compound, symmetry, system, theory, remark, volume per atom [Å³/atom], lab value
Ca2SnTiO6, P4/mmm, -, GGA-PBEsol, -, 12.2, -
YAlO3, Imma, +0.75% uniaxial strain along [001], SevenNet-0 (machine-learned potential), -, 10.5, unstrained YAlO3 (P63/mmc): volume 12.34 Å³/atom (diffraction)
Cr3Co3Ir2 intermetallic, P-6m2, -0.8% biaxial strain parallel to (0001), DFT-LDA, -, 11.1, -
hafnium oxide (HfO2), Pca2_1, -, PET-MAD-S 1.6 (machine-learned potential), -, 11.1, HfO2 (P21/c): volume 11.53 Å³/atom (diffraction)
ordered Sn0.25Si0.25Ge0.5, P3m1, +2% biaxial strain parallel to (0001), PET-MAD-S 1.6 (machine-learned potential), -, 25.9, -
CaF2-type nickel disilicide, -, -, GGA-PBE, -, 13.4, volume 13.17 Å³/atom (diffraction)
Cs2NaLuCl6 double perovskite, Fm-3m, -, CHGNet 0.3.0+D3(BJ) (machine-learned potential), -, 29.9, -
TaAsCl, P-6m2, "33% unlike-species pairs, P-6m2 ordering", PBE+D3(BJ), -, 19.3, -
anatase-type tin dioxide, -, -, rigid-ion Morse (force field), -, 13.2, SnO2 (P42/mnm): volume 11.91 Å³/atom (diffraction)
HgBe7Te8 (mercury beryllium telluride), Pm, -, r²SCAN, -, 24.2, -
BeCu2 intermetallic, Fd-3m, -, r²SCAN, -, 11.8, -
Zr2CoCu intermetallic, Pm, +0.75% strain applied along the [001] axis, SevenNet-l3i5 (machine-learned potential), -, 17.1, -
Mn2PCl, P-6m2, -, MACE-MPA-0 (machine-learned potential), -, 16.4, -
WMo, Cmme, -1% biaxial strain in the (010) plane, MACE-MPA-0 (machine-learned potential), -, 15.7, -
Pb3GeSn2, Imm2, -, SevenNet-0 (machine-learned potential), doubtful: it relaxed to a cell whose proportions differ from the given one's by over 8%, 38.0, -
YGaAl2N4 (yttrium gallium aluminum nitride), P3m1, -, revPBE, -, 13.0, -